Calculated properties

When Al4IrCeSi2 (P4/mmm) is measured, the ordered moment is 1.41 μB (tetragonal KCu4S3 type, for Ce, 3.2 K, neutron powder diffraction). With r²SCAN, we obtain for tetragonal Al4IrCeSi2 [P4/mmm] a largest local moment of 0.94 Bohr magnetons, a saturation magnetization of 0.00 T, a magnitude of the spin polarisation of the Fermi-level density of states of 0.0 % and a min(E_non-FM) − E_FM of -1 meV per magnetic atom. With GGA-PBE, we obtain for Ti2FeNi [Fm-3m] a magnetization M of 0.00 Bohr magnetons per atom. With r2SCAN+rVV10, we obtain for rhombohedral HgSe [R-3c] a magnetization M of 0.00 Bohr magnetons per atom. With HSE, we obtain for AgF3 [C2/c] a theoretical E_g of 1.34 eV. Calculations on orthorhombic MoCs2I3Br3 [Amm2] with r2SCAN+rVV10 yield a largest local moment of 2.08 Bohr magnetons and a saturation magnetization of 0.00 T. With r2SCAN+rVV10, we obtain for hexagonal Be3ScP3 [P63/mmc] an enthalpy of formation of -0.70 eV atom⁻¹. Calculations on trigonal Cd3Si13P12Cl10 [P31m] with r²SCAN yield a volume of 24.9 Å³ per atom. Measurements on K3PO4 (Pnma) find a formation enthalpy of -2024 kJ/mol (298 K). With GGA-PBE, we obtain for orthorhombic K3PO4 [Pmn21] an enthalpy of formation of -2.14 eV atom⁻¹.